Computed values

At the HSE06 hybrid DFT level, Pt4Cu2Al9 (P3m1) shows an average DOS within approximately ±0.4 eV of the Fermi level of 0.161 states/eV per atom.
According to optB88-vdW, a sheet of SnPt2S2Se4 (C2/m) (1 layer) has a calculated minimum direct band gap of 1.844 eV.
According to PET-OMat-S (machine-learned potential), Zr2ZnN (R-3m) has a wavenumber of the lowest-lying optical phonon at the Brillouin zone centre (negative if imaginary) of 118.2 cm-1.
In experiments on bulk Cu2CdGeSe4 (Pmn21), the band gap is 1.27 eV (powder, external quantum efficiency edge). At the HISS level, wurtzite-stannite Cu2CdGeSe4(0 1 0) surface (13.7 Å slab) shows a calculated minimum direct band gap of 1.334 eV.
According to MS1, manganese replacing platinum in PtCoO2 (R-3m) (site fraction 1/7) has an average DOS within approximately ±0.4 eV of the Fermi level of 0.173 states/eV per atom, a spin polarization near E_F of 12.17 %, a net spin magnetic moment per cell of 4.09 μ_B and a highest spin magnetic moment among all atomic sites of 3.912 μ_B.
At the r2SCAN meta-GGA level, Sr2Cu4AlGe3 (P-4m2) shows an a-axis length of 4.194 Å and a c-axis length of 10.43 Å.
According to r2SCAN+SOC, Ag6InAl (R-3) has a V/N of 18.2 Å³/atom.
According to r2SCAN meta-GGA, the (110) surface of La5Cu4Zn (P4/mmm) (10.2 Å film) has a surface energy of 0.80 J m⁻².
At the r2SCAN+rVV10 level, Rb2NiCl5 (I4mm) (remark: doubtful) shows an electron effective mass of 2.58 mₑ.
Experiment gives LiBaBi (P63/mmc) a = 4.992 Å (single crystal, 200 K, single-crystal X-ray diffraction). At the r2SCAN meta-GGA level, LiBaBi (P6_3/mmc) shows an a-axis length of 5.012 Å and a c-axis length of 9.276 Å.
At the HSE06 hybrid DFT level, indium replacing silicon (site 1 of 3) in SnSi7C8 (Fmm2) (site fraction 1/14) (remark: doubtful: the run may have ended in a false, metastable or unconverged electronic or spin state) shows a calculated largest gap near E_F of 1.327 eV, a net spin magnetic moment per cell of 0.000 μ_B and a highest spin magnetic moment among all atomic sites of 0.000 μ_B.
According to HSE06 hybrid DFT, neutral antisite iron on the lanthanum sublattice in La2FeZnO6 (R-3) (simulation box of 40 atoms) (remark: doubtful: the run may have ended in a false, metastable or unconverged electronic or spin state) has a net spin magnetic moment per cell of 13 μ_B and a highest spin magnetic moment among all atomic sites of 4.191 μ_B.
At the r2SCAN+rVV10 level, magnesium replacing zinc in chalcopyrite-type ZnSnSb2 (site fraction 1/10) (remark: doubtful: it includes the strain energy of another functional's geometry) shows a substitutional energy of -0.35 eV.
According to HSE06 hybrid DFT, YLuO3(0001) surface (R-3) (5.0 Å slab) has a calculated minimum direct band gap of 3.567 eV.
According to r2SCAN meta-GGA, TiNiAl6 (C2) has an a-axis length of 8.828 Å, a lattice constant b of 11.62 Å, a c-axis length of 7.652 Å, a mass per unit volume of 3.777 g cm⁻³, a mean nearest-neighbor separation of 2.677 Å and an angle between the a and c axes of the conventional cell of 115.5 deg.
According to HISS, CmAs(0 0 1) surface (Fm-3m) (8.7 Å slab) (remark: doubtful: it includes the strain energy of another functional's geometry) has a surface energy of 0.67 J m⁻².
According to TASK, cobalt replacing tantalum in LiNbO3-type LiTaO3 (site fraction 1/8) has a net spin magnetic moment per cell of 4 μ_B and a highest spin magnetic moment among all atomic sites of 2.709 μ_B.
According to HSE12s, a (10-10) film of Ti4Nb3Pt2 (about 8 Å thick (on the ordered crystal's own axes)) (remark: doubtful: this k-mesh is coarse for a metal) has an electron work function of 3.83 eV.
In the lab, YRu4P12 (Im-3) shows a = 8.03 Å (filled skutterudite). According to r2SCAN meta-GGA, YRu4P12 (Im-3) has an a-axis length of 8.045 Å, a mass per unit volume of 5.516 g cm⁻³, a mean nearest-neighbor separation of 2.353 Å and an average nearest-neighbor distance around P (CN = 4) of 2.324 Å.
At the vdW-DF2 level, arsenic replacing sulfur (site 5 of 5) in Sn4S5SeTe2 (Pm) (site fraction 1/10) (remark: doubtful: it includes the strain energy of another functional's geometry) shows a substitutional energy of 1.02 eV.
At the r2SCAN meta-GGA level, antimony replacing phosphorus in chalcopyrite MgSiP2 (site fraction 1/32) shows an a-axis length of 5.743 Å, a c-axis length of 10.23 Å, a ⟨d⟩ from the doped site to its 2 NNs of 2.511 Å and an atomic volume change ΔΩ/Ω_0 of 1.116 %.
At the r2SCAN meta-GGA level, Ag3PtCu2Al10 (Amm2) shows a V/N of 15.3 Å³/atom.
At the DFT (PBEsol) level, Ge4Si3C (Cm) shows an average DOS within approximately ±0.4 eV of the Fermi level of 0.093 states/eV per atom.
According to DFT (PBEsol), GdNdO2 (R-3m) has a V/N of 14.6 Å³/atom.